Computed values

We ran HSE06 on MnAl2O4 spinel (Fd-3m) and found that its calculated electronic band gap is 4.6 eV. Measurements on La2O2(SO4) (C2/c) find a band gap of 5.3 eV (monoclinic). When La2O2(SO4) (C2/c) is calculated with r2SCAN, the calculated electronic band gap is 5.3 eV. When BeZnSi2As4 (I-4) is calculated with HSE06, the calculated electronic band gap is 1.8 eV. When Sr2MgSb2 (Cmc21) is calculated with HSEsol, the calculated electronic band gap is 1.3 eV. When NaSiS2 (P2/m) is calculated with HSE06, the calculated electronic band gap is 2.8 eV. We ran r2SCANh on CuBe₂GaTe₄ (I-42m) and found that its calculated electronic band gap is 1.6 eV. In the lab, GeSe2 (amorphous) shows an optical gap of 2.24 eV (298 K, approximate). We ran HSE06 on cristobalite-like GeSe₂ (I-42d) and found that its calculated electronic band gap is 2.4 eV. We ran r2SCAN on ZnGa₄As₄S (R3m) and found that its calculated electronic band gap is 1.0 eV. We ran r2SCAN+U on LiNiVO₄ (Imma) and found that its calculated electronic band gap is 3.0 eV. In experiments on Ba5Nb4O15 (P-3m1), the band gap is 3.78 eV (powder, diffuse reflectance). When hexagonal perovskite Ba₅Nb₄O₁₅ is calculated with HSE06, the calculated electronic band gap is 4.1 eV. Measurements on Cu2ZnSiSe4 (Pmn21) find a band gap of 2.2 eV (wurtz-stannite, 300 K, indirect). We ran DD-RSH-CAM with spin-orbit coupling on Cu₂ZnSiSe₄ (Pmn2₁) and found that its calculated electronic band gap is 2.2 eV. We ran HSE06 on LiCa₃Zr₃TaO₁₂ (P2₁) and found that its calculated electronic band gap is 5.7 eV. We ran HSE06 on orthorhombic Y₂TiO₅ (Pnma) and found that its calculated electronic band gap is 5.2 eV. When Sc₂C (P-3m1) is calculated with r2SCAN, the calculated electronic band gap is 0.0 eV. We ran an optimally tuned hybrid with spin-orbit coupling on BaY₂O₄ (Pnma) and found that its calculated electronic band gap is 5.6 eV. When SrBiO3 (P21/c) is calculated with G0W0 with spin-orbit coupling, the calculated electronic band gap is 1.2 eV.